Relaxed structures from a DFT study of Nb on B's site in BP (F-43m)

They can include metastable forms and reference structures, such as a clean host or a free molecule. Learned potentials proposed many of the starting structures, and made any amorphous part.

A periodic cell (B26NbP27, charge -2, net moment 2 μB), relaxed in DD-RSH-CAM with forces of up to 0.25 eV/Å left:
54
Lattice="-6.8043 0 6.8043 0 6.8043 6.8043 -6.8043 6.8043 0" pbc="T T T"
B -2.3 2.3 0.068
B -4.515 2.243 2.281
B -6.782 4.546 2.279
B -2.243 4.517 2.28
B -9.057 6.767 2.304
B -4.546 6.783 2.278
B -6.764 9.06 2.304
P -3.382 3.384 3.417
P -5.654 5.655 3.409
P -7.91 7.913 3.408
B -6.704 2.316 4.521
B -2.319 6.707 4.519
B -11.308 6.767 4.546
B -6.764 11.311 4.547
B -9.051 4.53 4.565
B -4.518 4.518 4.576
B -6.783 6.786 4.564
B -9.045 9.047 4.561
B -4.527 9.056 4.564
P -5.63 3.377 5.697
P -3.378 5.633 5.697
P -7.915 5.652 5.689
P -10.194 7.921 5.687
P -5.649 7.918 5.688
P -7.919 10.196 5.686
B -6.777 4.509 6.833
B -9.053 6.789 6.83
B -4.508 6.781 6.834
B -6.786 9.056 6.829
B -4.544 11.346 6.803
B -11.304 9.064 6.854
B -9.063 11.304 6.852
P -10.203 5.654 7.945
P -10.177 10.179 7.946
P -5.654 10.205 7.946
P -7.917 3.368 7.954
P -5.645 5.647 7.961
P -12.428 7.948 7.973
P -7.92 7.923 7.961
P -3.366 7.919 7.955
P -7.949 12.424 7.978
B -6.784 6.787 9.108
B -9.051 9.054 9.107
B -11.311 11.314 9.103
P -7.923 5.641 10.225
P -10.227 7.887 10.197
P -5.637 7.925 10.226
P -12.467 10.185 10.222
P -7.882 10.226 10.2
P -10.181 12.469 10.223
P -8.499 8.5 11.874
P -12.444 12.448 12.444
P -10.218 10.223 12.514
Nb -7.241 7.237 13.226

A periodic cell (B26NbP27, charge -4), relaxed in DD-RSH-CAM with forces of up to 0.29 eV/Å left:
54
Lattice="-6.8043 0 6.8043 0 6.8043 6.8043 -6.8043 6.8043 0" pbc="T T T"
B -4.536 4.534 0.077
B -4.563 2.29 2.279
B -6.843 4.542 2.315
B -9.032 6.8 2.255
B -4.544 6.845 2.309
B -6.801 9.034 2.254
P -3.416 3.418 3.413
P -5.683 5.684 3.411
P -7.944 7.945 3.396
B -4.493 0.089 4.502
B -6.845 2.303 4.544
B -0.087 4.489 4.5
B -9.082 4.551 4.562
B -4.552 4.558 4.568
B -6.816 6.817 4.56
B -9.08 9.082 4.572
B -4.553 9.078 4.561
P -5.682 3.399 5.68
P -7.952 5.684 5.686
P -3.391 5.686 5.682
P -10.231 7.964 5.683
P -5.685 7.951 5.686
P -7.962 10.232 5.685
B -6.814 4.543 6.829
B -9.101 6.822 6.832
B -4.54 6.815 6.83
B -6.82 9.102 6.833
B -11.345 9.087 6.851
B -9.081 11.347 6.854
P -7.949 3.39 7.943
P -12.463 7.913 7.934
P -3.387 7.95 7.944
P -10.222 10.226 7.93
P -7.901 12.461 7.939
P -10.25 5.689 7.954
P -5.681 5.683 7.961
P -7.957 7.957 7.953
P -5.688 10.254 7.954
B -9.092 4.568 9.083
B -6.822 6.825 9.109
B -9.094 9.095 9.099
B -11.351 11.35 9.096
P -7.962 5.688 10.228
P -10.22 7.943 10.221
P -5.686 7.968 10.229
P -12.526 10.173 10.183
P -7.948 10.222 10.221
P -10.175 12.525 10.184
B -9.093 6.85 11.351
P -11.901 11.897 11.855
P -7.945 7.96 12.448
P -10.202 10.2 12.516
Nb -13.17 13.16 13.125
B -9.063 9.069 13.588

A periodic cell (B26NbP27, charge -3, net moment 1 μB), relaxed in DD-RSH-CAM with forces of up to 0.22 eV/Å left:
54
Lattice="-6.8043 0 6.8043 0 6.8043 6.8043 -6.8043 6.8043 0" pbc="T T T"
B -2.279 2.263 0.081
B -4.516 2.241 2.282
B -2.242 4.514 2.281
B -6.797 4.574 2.255
B -9.07 6.76 2.313
B -4.565 6.798 2.262
B -6.763 9.068 2.308
P -3.388 3.386 3.417
P -5.66 5.662 3.401
P -7.92 7.92 3.404
B -6.71 2.326 4.506
B -2.325 6.716 4.513
B -9.047 4.529 4.564
B -4.523 4.527 4.577
B -11.306 6.768 4.552
B -6.789 6.792 4.561
B -9.049 9.053 4.566
B -4.529 9.054 4.566
B -6.769 11.312 4.551
P -5.636 3.381 5.692
P -3.382 5.64 5.694
P -7.916 5.657 5.69
P -10.2 7.926 5.685
P -5.657 7.921 5.692
P -7.925 10.209 5.689
B -6.784 4.509 6.837
B -9.059 6.793 6.831
B -4.513 6.785 6.839
B -6.792 9.065 6.832
B -11.316 9.066 6.856
B -9.065 11.324 6.858
P -10.207 5.657 7.947
P -10.183 10.186 7.938
P -5.656 10.213 7.948
P -7.946 12.494 7.949
P -7.918 3.358 7.955
P -5.653 5.653 7.962
P -12.48 7.95 7.955
P -7.922 7.927 7.963
P -3.366 7.916 7.964
B -6.788 6.79 9.118
B -9.055 9.063 9.101
B -11.315 11.319 9.102
P -7.926 5.648 10.233
P -10.237 7.892 10.185
P -5.643 7.926 10.235
P -12.463 10.192 10.227
P -7.88 10.243 10.182
P -10.191 12.465 10.232
P -8.499 8.513 11.853
P -12.434 12.432 12.443
P -10.203 10.208 12.511
Nb -7.231 7.233 13.125
B -11.334 11.335 13.6

A periodic cell (B26NbP27, charge -1, net moment 1 μB), relaxed in DD-RSH-CAM with forces of up to 0.17 eV/Å left:
54
Lattice="-6.8043 0 6.8043 0 6.8043 6.8043 -6.8043 6.8043 0" pbc="T T T"
B -2.345 2.31 0.041
B -4.524 2.254 2.277
B -6.777 4.534 2.291
B -2.256 4.505 2.268
B -9.072 6.77 2.311
B -4.504 6.764 2.307
B -6.786 9.025 2.273
P -3.386 3.381 3.413
P -5.645 5.647 3.41
P -7.915 7.899 3.41
B -6.692 2.321 4.528
B -2.297 6.695 4.532
B -11.328 6.785 4.548
B -9.044 9.047 4.548
B -4.534 9.043 4.548
B -6.787 11.307 4.527
B -9.051 4.532 4.556
B -4.507 4.518 4.576
B -6.778 6.777 4.555
P -5.618 3.382 5.705
P -3.374 5.631 5.705
P -7.913 5.651 5.681
P -10.181 7.919 5.676
P -5.654 7.913 5.682
P -7.919 10.187 5.678
B -6.777 4.509 6.823
B -9.05 6.783 6.822
B -4.517 6.776 6.827
B -11.254 9.087 6.84
B -6.784 9.055 6.821
B -9.058 11.296 6.845
B -4.577 11.373 6.797
P -7.927 3.365 7.927
P -10.199 5.647 7.933
P -7.916 7.919 7.949
P -5.661 10.208 7.941
P -5.65 5.645 7.954
P -3.391 7.917 7.952
P -12.297 7.961 8
P -10.155 10.187 7.958
P -7.965 12.383 8.009
B -6.786 6.786 9.097
B -9.034 9.046 9.105
B -11.317 11.312 9.092
P -7.929 5.632 10.202
P -10.197 7.884 10.211
P -5.642 7.932 10.212
P -12.469 10.172 10.197
P -7.879 10.22 10.205
P -10.203 12.463 10.228
P -8.453 8.465 11.876
P -12.519 12.502 12.43
P -10.243 10.235 12.479
Nb -7.28 7.356 13.476

A periodic cell (B26NbP27, net moment 2 μB), relaxed in HSE06 with forces of up to 0.22 eV/Å left:
54
Lattice="-6.8043 0 6.8043 0 6.8043 6.8043 -6.8043 6.8043 0" pbc="T T T"
Nb -6.831 6.79 0.182
B -2.314 0.02 2.309
B -6.788 4.487 2.311
B -4.489 6.791 2.308
P -3.401 3.403 3.39
P -5.673 5.677 3.397
P -7.929 7.939 3.394
B -9.072 4.542 4.534
B -4.538 4.538 4.536
B -6.804 6.807 4.534
B -9.069 9.073 4.535
P -5.677 3.404 5.661
P -7.938 5.673 5.661
P -3.403 5.679 5.66
P -10.205 7.935 5.659
P -5.668 7.941 5.66
P -7.928 10.209 5.658
B -4.508 2.299 6.779
B -6.804 4.54 6.801
B -2.303 4.502 6.776
B -9.073 6.806 6.8
B -4.539 6.806 6.801
B -6.805 9.072 6.8
P -7.935 3.406 7.921
P -10.202 5.67 7.922
P -5.671 5.674 7.928
P -7.937 7.938 7.926
P -3.404 7.941 7.919
P -10.21 10.206 7.913
P -5.668 10.204 7.919
P -12.254 8.151 8.142
P -8.176 12.236 8.165
B -6.809 2.318 9.111
B -9.069 4.538 9.066
B -4.54 4.543 9.068
B -6.805 6.806 9.067
B -9.07 9.069 9.066
B -4.538 9.071 9.066
P -7.935 5.672 10.194
P -10.193 7.926 10.207
P -5.67 7.939 10.193
P -12.487 10.224 10.208
P -7.925 10.192 10.209
P -10.222 12.495 10.21
B -6.8 4.519 11.313
B -9.096 6.801 11.309
B -4.519 6.81 11.315
B -11.343 9.073 11.337
B -6.803 9.095 11.312
P -8.076 8.073 12.31
P -12.343 12.352 12.323
P -10.205 10.209 12.467
B -9.104 9.107 13.59
B -11.309 11.311 13.591

A periodic cell (B26NbP27, net moment 2 μB), relaxed in DD-RSH-CAM with forces of up to 0.24 eV/Å left:
54
Lattice="-6.8043 0 6.8043 0 6.8043 6.8043 -6.8043 6.8043 0" pbc="T T T"
Nb -6.833 6.79 0.186
B -2.314 0.021 2.309
B -6.787 4.486 2.311
B -4.489 6.789 2.308
P -3.401 3.403 3.39
P -5.673 5.677 3.396
P -7.929 7.939 3.393
B -9.072 4.542 4.533
B -4.538 4.538 4.536
B -6.804 6.807 4.534
B -9.069 9.072 4.535
P -5.677 3.404 5.66
P -7.937 5.673 5.66
P -3.403 5.68 5.66
P -10.205 7.935 5.658
P -5.668 7.941 5.66
P -7.927 10.209 5.658
B -4.508 2.299 6.778
B -6.804 4.54 6.801
B -2.303 4.502 6.775
B -9.073 6.806 6.8
B -4.539 6.806 6.801
B -6.805 9.072 6.8
P -7.935 3.406 7.921
P -10.202 5.67 7.921
P -5.671 5.674 7.928
P -7.937 7.938 7.926
P -3.404 7.942 7.918
P -10.21 10.206 7.912
P -5.667 10.204 7.918
P -12.254 8.151 8.141
P -8.177 12.234 8.166
B -6.81 2.318 9.111
B -9.069 4.538 9.066
B -4.54 4.544 9.068
B -6.805 6.806 9.067
B -9.07 9.069 9.066
B -4.538 9.071 9.066
P -7.935 5.672 10.194
P -10.192 7.926 10.207
P -5.67 7.939 10.193
P -12.487 10.225 10.207
P -7.925 10.191 10.209
P -10.222 12.495 10.21
B -6.799 4.519 11.313
B -9.096 6.801 11.309
B -4.519 6.81 11.315
B -11.343 9.073 11.337
B -6.803 9.094 11.313
P -8.075 8.072 12.311
P -12.345 12.355 12.325
P -10.205 10.21 12.466
B -9.104 9.108 13.59
B -11.309 11.311 13.591
